Compound, Symmetry, Case, experimental value, Theory, Remark, Result
HfTiNb₂O₈, Cm, -, -, r2SCAN meta-GGA, -, volume 12.5 Å³ per atom
Rb₂NiF₆, Fm-3m, "(110)-oriented surface, film thickness 11.9 Å", -, DFT (PBEsol), -, electron affinity 6.28 eV
HfTi₂VO₈, Cm, -, -, PET-OMat-S+D3(BJ) (machine-learned potential), -, bulk modulus 158 GPa
IrPtSi2, Pmn21, -, -, DFT (PBE), -, lattice constant a 3.573 Å; lattice constant b 5.475 Å; lattice constant c 6.085 Å
Ti₃SnS₈, P-3m1, "neutral sulfur self-interstitial (Sᵢ), 36-atom supercell, referenced to the pure elements", -, PET-OMAD-S (machine-learned potential), doubtful: it includes the strain energy of another functional's geometry, defect formation energy 1.18 eV
La₃Sn, Pm-3m, -, -, LDA (VWN), -, density of states within about 0.2 eV of the Fermi level 1.376 states/eV per atom; mean Fermi velocity 3.076 10⁵ m/s
B2CSe, R3m, -, -, AM05, -, calculated widest gap near the Fermi level 0.471 eV; calculated gap between filled and empty levels 0.471 eV
tetragonal AgInS₂, -, "(110)-oriented surface, film thickness 8.2 Å", bulk AgInS2 (I-42d): band gap = 1.87 eV (300 K), HSE06@PBE, -, calculated smallest direct gap 2.194 eV